Calculated properties

In experiments on bulk NbSiAs (P4/nmm), the band gap is 0 eV (a metal, no gap).
Q: What does GGA-PBE give for the (100) surface of NbSiAs [P4/nmm] (8.8 Å film)?
A: The theoretical band gap is 0.00 eV.

Experiment gives BN (P-6m2) an optical gap of 5.83 eV (film, 1 layer, UV-vis absorption).
Q: What does rev-vdW-DF2 give for a free-standing 2D crystal of hexagonal boron nitride (BN) [P-6m2] (layer count 3)?
A: The theoretical band gap is 4.43 eV.

Task: estimate the DFT-LDA result for a (11-20) slab of rhombohedral FeNi [R-3m] (t$_{film}$ = 5.0 Å).
Answer: theoretical band gap 0.00 eV

Q: What does HSE06@PBE give for monoclinic YBi$_2$SbS$_6$ [Cm]?
A: The theoretical band gap is 1.49 eV.